Simulation summary

Crystal, Symmetry, Case, Method, Remark, ω_max(Γ) [cm^-1], experiment
trigonal CsPbBiI6, No. 149, -, DFT-PBEsol, without LO-TO splitting, 123, -
tetragonal Ti2NiPt, No. 99, -, DFT-r2SCAN, without LO-TO splitting, 262, -
orthorhombic PbGe7, No. 25, -, DFT-r2SCAN, without LO-TO splitting, 281, -
tetragonal ZrScInAl, No. 139, -, DFT-HSE06, without LO-TO splitting, 301, -
monoclinic Sc2InAl2N5, No. 12, +2% isotropic strain within the (001) plane, DFT-PBEsol, without LO-TO splitting, 704, -
tetragonal LaIrSb2, No. 129, -, PET-MAD-S 1.6 (machine-learned potential), without LO-TO splitting, 168, -
monoclinic Cl, No. 14, 1.5 GPa, BEEF-vdW, doubtful: it relaxed to a cell whose proportions differ from the given one's by over 8%; without LO-TO splitting, 478, "Cl (Cmce) at ambient pressure: highest zone-centre phonon 540 cm⁻¹ (15 K, Raman spectroscopy)"
AgMnO2, C2/m, "+2% biaxial strain in the (100) plane, other dimensions held", DFT-r2SCAN, not the ground state; without LO-TO splitting, 606, -
triclinic SeAt, No. 2, -, r2SCAN+D3(BJ), without LO-TO splitting, 251, -
tetragonal BaAu2O4, No. 88, -1.2% uniaxial deformation along [001], r2SCAN+D3(BJ)-ATM, without LO-TO splitting, 638, -
tetragonal RbMgInF4, No. 107, -, SevenNet-l3i5 (machine-learned potential), without LO-TO splitting, 441, -
trigonal Ge3SeTe2, No. 156, -, PET-OMat-S (machine-learned potential), without LO-TO splitting, 179, -
tetragonal NiAl4Pb, No. 123, -, DFT-PBEsol, without LO-TO splitting, 316, -
monoclinic In2GaAs2P, No. 8, -, DFT-PBEsol, without LO-TO splitting, 340, -
tetragonal Cd5STe4, No. 82, -, DFT-HSE06, without LO-TO splitting, 250, -
tetragonal CuGa2AsS2, No. 119, -, DFT-HSE06, without LO-TO splitting, 352, -
monoclinic Sc2SiGeO7, No. 8, "(001)-plane biaxial strain: -2.25%, cell clamped out of plane", DFT-PBEsol, without LO-TO splitting, 1090, -
rhombohedral Nb2AuC, No. 166, -, DFT-HSE06, without LO-TO splitting, 668, -
trigonal CsKNaP, No. 164, -, MACE-MPA-0 (machine-learned potential), without LO-TO splitting, 196, -
monoclinic In2AlGaPAs3, No. 8, -, DFT-HSE06, without LO-TO splitting, 389, -
orthorhombic ZnHg3Se4, No. 38, -, DFT-r2SCAN, without LO-TO splitting, 188, -
rhombohedral Na6B2AsP3, No. 146, -, MACE-MPA-0 (machine-learned potential), without LO-TO splitting, 1099, -
tetragonal Cs4RbCuO2Te, No. 123, -, DFT-PBEsol, without LO-TO splitting, 608, -
MoP, P-6m2, +1.5% biaxial strain in the (11-20) plane, DFT-r2SCAN, without LO-TO splitting, 398, "unstrained MoP (P-6m2): highest zone-centre phonon 409 cm⁻¹ (single crystal, Raman at room temperature)"